Simulation summary

CaRb2Cl2I2 (space group I4/mmm, tetragonal), at 6 GPa
functional: DFT (PBEsol)
remark: without LO-TO splitting
top optical phonon: 408 cm⁻¹

CsCl-type iron monosilicide
functional: PET-OMAD-S (machine-learned potential)
remark: without LO-TO splitting
top optical phonon: 324 cm⁻¹
measured: FeSi (cubic B20, P213): highest zone-centre phonon = 436 cm⁻¹ (Raman scattering)

Ti-Cu-Al compound TiCu3Al2 (space group P4/mmm, tetragonal)
functional: HSE06 hybrid DFT
remark: without LO-TO splitting
top optical phonon: 285 cm⁻¹

MgSiPSb (space group I2_12_12_1, orthorhombic)
functional: BEEF-vdW
remark: without LO-TO splitting
top optical phonon: 412 cm⁻¹